When NaNd2OsO6 (sodium neodymium osmium oxide) (P21/c) is calculated with r²SCAN+rVV10 (remark: 4f moments left out), the maximum local magnetic moment is 1.37 μB, the saturation magnetisation μ_0M_s is 0.00 T and the E(lowest non-FM order) − E(FM) is -13 meV per magnetic atom. Experiment gives it an ordered moment of 1.6 μB (for Nd, at 4 K, by neutron diffraction, on a powder).

We ran r²SCAN+rVV10 on BiCoSb14Te24 (Cm) (remark: the magnetic order is undecided) and found that its maximum local magnetic moment is 2.34 μB, its saturation magnetisation μ_0M_s is 0.03 T, its magnitude of the spin polarization at the Fermi level is 6 % and its E(lowest non-FM order) − E(FM) is -5 meV per magnetic atom.